Simulation summary

Formula & Space group & Case & Theory & V/N [Å³/atom] & lab value \\
\hline
LiBaP & #194 & - & PBEsol+D3 & 24 & - \\
GaAlNP & #156 & - & HSE06 & 15 & - \\
ordered CdS$_{0.5}$Se$_{0.5}$ & #160 & +3% isotropic strain within the (0001) plane & PBEsol & 27 & - \\
Ba$_{2}$SrGa$_{2}$ & #164 & - & HSE06 & 39 & - \\
Cs$_{2}$Rb$_{2}$OAt$_{2}$ & #139 & - & PBE0 & 46 & - \\
Nb$_{6}$PdRh & #200 & - & PBEsol & 17 & - \\
In$_{5}$AlAs$_{6}$ & #25 & - & PBEsol & 27 & - \\
CdZr$_{2}$N & #160 & - & vdW-DF2 & 19 & - \\
niobium arsenide & #109 & - & LDA & 17 & volume = 17.39 Å³/atom (diffraction) \\
ordered CsAu$_{3}$Se$_{1.5}$S$_{0.5}$ & #8 & - & PET-MAD-S 1.6 (machine-learned potential) & 30 & - \\
FrBaF$_{3}$ & #161 & - & PBEsol & 25 & - \\
LaAg$_{2}$Zn & #166 & - & LAK & 24 & - \\
Li2RaGeSe4 & I-42m & - & rVV10 & 27 & - \\
K2SnNbO6 & Fm-3m & - & r2SCAN & 13 & - \\
CaY$_{2}$InC & #123 & - & OFR2 & 24 & - \\
ordered TiTa$_{0.5}$Nb$_{0.5}$Ge & #115 & - & MS1 & 17 & - \\
W$_{2}$TaMo$_{3}$ & #99 & - & HSEsol & 16 & - \\
lanthanum sulfide bromide & #129 & - & rVV10 & 30 & - \\
ZnS & R3m & +4.5% biaxial strain in the (0001) plane & r2SCAN & 21 & unstrained ZnS (10-layer polytype, P63mc): volume = 19.76 Å³/atom (diffraction) \\
In$_{6}$PSb$_{5}$ & #21 & at 2 GPa & r2SCAN+SOC & 32 & - \\
MgYAuGa & F-43m & -1% uniaxial strain along [110] & PBEsol & 20 & - \\
Ga$_{4}$GeSb$_{2}$Se & #121 & - & PBEsol0 & 26 & - \\
cubic cerium dioxide & - & - & optPBE-vdW & 14 & volume = 13.18 Å³/atom (298 K, diffraction) \\
Sr$_{2}$PtAl & #160 & under uniaxial strain of +2% in the [11$\bar{2}$0] direction & PBEsol & 33 & - \\
Fe$_{2}$AlSi$_{2}$ & #164 & - & OFR2 & 12 & - \\
NaPS$_{2}$ & #15 & - & N12 & 21 & - \\
KCo$_{2}$P$_{2}$ & #139 & - & PBEsol & 17 & - \\
ordered Mg$_{0.4}$Cd$_{0.6}$S$_{0.2}$Se$_{0.8}$ & #160 & +0.75% isotropic strain within the (0001) plane & r2SCAN & 27 & - \\
D019 MoCo$_{3}$ & - & - & SevenNet-0 (machine-learned potential) & 12 & volume = 11.69 Å³/atom (diffraction) \\
lanthanum sesquiselenide & #164 & - & OFR2 & 29 & - \\
delta-AuSn & #194 & - & WC & 23 & volume = 22.35 Å³/atom (diffraction) \\
Zr$_{4}$In$_{3}$ & #191 & - & HSE03 & 22 & - \\